Calculated properties

[PBE+D3(BJ)] WMoS3Se (Pm): V/N = 17.9 A^3/atom
[r2SCAN+D3(BJ)] CrSiTe₃ (#148): maximum local spin moment = 3.317 μ_B [experimental value: ordered moment = 2.86 μB (layered rhombohedral, single crystal, for Cr, 2 K, dc magnetization)]
[LDA] ZrS (#129), (001) surface plane, 5.4 Å slab: average DOS within approximately ±0.2 eV of the Fermi level = 0.684 states/eV per atom
[PBE] hexagonal TiB₂, neutral V_{B} defect, boron-rich, 24 atoms/cell (remark: doubtful: it includes the strain energy of another functional's geometry): formation enthalpy = 3.62 eV
[MACE-MPA-0+D3(BJ) (machine-learned potential)] corundum-type In₂O₃, (0001) surface plane, 14.5 Å slab: specific surface energy = 1.47 J/m^2
[r2SCAN] antifluorite Mg₂Si, neutral Oᵢ defect, silicon-rich, 24 atoms/cell: formation enthalpy = -3.30 eV
[PBEsol] ordered Ba₀.₅Sr₀.₅TiO₃ (#8), Sn_{Ti} defect (site 1 of 2), site fraction 1/6: cell parameter a = 5.615 Å, cell length b = 5.612 Å, cell parameter along the c axis = 7.977 Å, average of the 6 shortest interatomic distances from the doping site = 2.050 Å, change in average atomic volume = 1.980 %
[PBE] ZrVF₆ (#139), Ta_{Zr} defect, site fraction 1/4 (remark: doubtful: it includes the strain energy of another functional's geometry): substitution energy E_sub = 3.78 eV
[WC] Cs₄PF (#31), (100) surface plane, 8.5 Å slab (remark: doubtful): average DOS within approximately ±0.2 eV of the Fermi level = 0.285 states/eV per atom
[HSE06] ordered Mg₀.₂₅Cd₀.₅Zn₀.₂₅Te (#82), Bi_{Te} defect, with 6.25% bismuth (remark: doubtful): calculated largest gap near EF = 0.986 eV, total spin moment per cell = 1 μ_B, maximum local spin moment = 0.425 μ_B
[PBE] RuS₂ (#58), (001) surface plane, 9.0 Å slab: specific surface energy = 1.40 J/m^2
[PW91] RhCu₂ (#139), (001) surface plane, 21.8 Å slab (remark: doubtful: it includes the strain energy of another functional's geometry): specific surface energy = 1.56 J/m^2